Computed values

| Formula | Space group | Case | Functional | Remark | Result | observed |
|---|---|---|---|---|---|---|
| NiWO₄ | P2/c | neutral Ni monovacancy, cell size N_atoms = 24 | hybrid DFT (HSE06) | not the ground state | calculated max. energy gap near E_F 2.257 eV; calculated E_LUMO − E_HOMO 0.000 eV; cell spin magnetic moment 4 μB; largest local spin magnetic moment μ_spin 1.649 μB | undoped NiWO4 (monoclinic wolframite, P2/c): band gap = 3.0 eV (powder, 300 K, optical absorption) |
| hP12-WB₂ | P6₃/mmc | - | DFT (PBE) | - | density of states within about 0.4 eV of the Fermi energy 0.282 states/eV per atom | - |
| Hg₂Zn₃Te₂SSe₂ | Cm | - | PBE0 | - | calculated E_g 0.6 eV | - |
| MgZn₃S₂Se₂ | Fmm2 | - | DFT (PBEsol) | - | average nearest-neighbor distance around Mg (CN = 4) 2.492 Å | - |
| layered LiNbO₂ | - | - | DFT (r2SCAN) | - | unit-cell edge length a 2.903 Å; cell parameter along the c axis 10.43 Å; ρ 5.748 g cm⁻³; ⟨d_NN⟩ 2.118 Å; minimum nearest-neighbour distance 2.112 Å | a = 2.921, c = 10.459 Å (diffraction) |
| TiIrO4 | Cmmm | - | DFT (PBE) | - | density of states within about 0.2 eV of the Fermi energy 0.366 states/eV per atom | - |
| W2CoNi | Pmmm | (110) surface, 8.6 Å film | AM05 | doubtful: it includes the strain energy of another functional's geometry | surface energy σ 3.2 J m⁻² | - |
| K₂PtC₂(11-20) surface | P-3m1 | 12.7 Å thick | HSE06@PBE | - | EA 2.1 eV | - |
| HfZr₄N₅ | R-3m | - | DFT (PBEsol) | - | E_form -2.0 eV atom⁻¹ | - |
| MnCdV₂O₇ | C2 | - | hybrid DFT (HSE06) | - | calculated E_g 2.4 eV | - |
| Cd4HgSSe4 | R3m | - | DFT (PBEsol) | - | unit-cell edge length a 4.280 Å; cell parameter along the c axis 52.36 Å; ρ 5.987 g cm⁻³; ⟨d_NN⟩ 2.606 Å; minimum nearest-neighbour distance 2.532 Å | - |
| TaSi2 | - | (0001) film, about 9 Å thick | DFT (LDA) | - | work function φ 4.3 eV | - |
| TaNbS₂Se₂ | P-6m2 | neutral Se monovacancy, cell size N_atoms = 24 | PBE+D3(BJ) | doubtful | density of states within about 0.4 eV of the Fermi energy 0.526 states/eV per atom | - |
| BP | P6₃/mmc | two-dimensional structure, 5-layer stack | HSEsol | - | ionization potential (IP) 5.5 eV | - |
| CoNiAs₂(11-20) surface | P-3m1 | 3.6 Å thick | DFT (PBEsol) | - | density of states within about 0.2 eV of the Fermi energy 0.506 states/eV per atom | - |
| cubic Mg₂Sn(110) surface | - | 14.3 Å thick | DFT (PBEsol) | - | EA 3.7 eV | - |
| In₄PAs₂Sb | Pmm2 | neutral In monovacancy (next to 2 As and 2 P), cell size N_atoms = 32 | WC | doubtful | cell spin magnetic moment 0.142 μB; largest local spin magnetic moment μ_spin 0.009 μB | - |
| TiPt₃SSe₇ | Pm | P incorporated on the Se sublattice (site 2 of 7), 1 of 14 replaced | SevenNet-l3i5 (machine-learned potential) | doubtful: it includes the strain energy of another functional's geometry | ΔE_sub 0.3 eV | - |
| BaPI | Cc | - | DFT (r2SCAN) | - | average volume per atom 37 A^3/atom | - |
| ZnSiN₂(11-20) surface | R-3m | 4.2 Å thick | DFT (PBEsol) | - | ⟨d_NN⟩ 1.924 Å; height difference between the highest and lowest nuclei in the film 2.996 Å; minimum nearest-neighbour distance 1.835 Å | - |
| ZnSe(110) surface | - | 13.9 Å thick | DFT (PBE) | - | ionization potential (IP) 5.6 eV | ionisation energy = 6.82 eV ((110) face, photothreshold) |
| Hf3Zr4ON6 | P-1 | close pair | DFT (PBEsol) | doubtful: it includes the strain energy of another functional's geometry | defect pairing energy (negative when pairing is favourable) 0.159 eV | - |
| HfPtS₄ | C2/m | two-dimensional structure, 2-layer stack | PET-OMat-S+D3(BJ) (machine-learned potential) | - | cleavage energy 0.4 J m⁻² | - |
| Au₃AsS₃ | R3c | - | DFT (PBEsol) | - | average volume per atom 21 A^3/atom | - |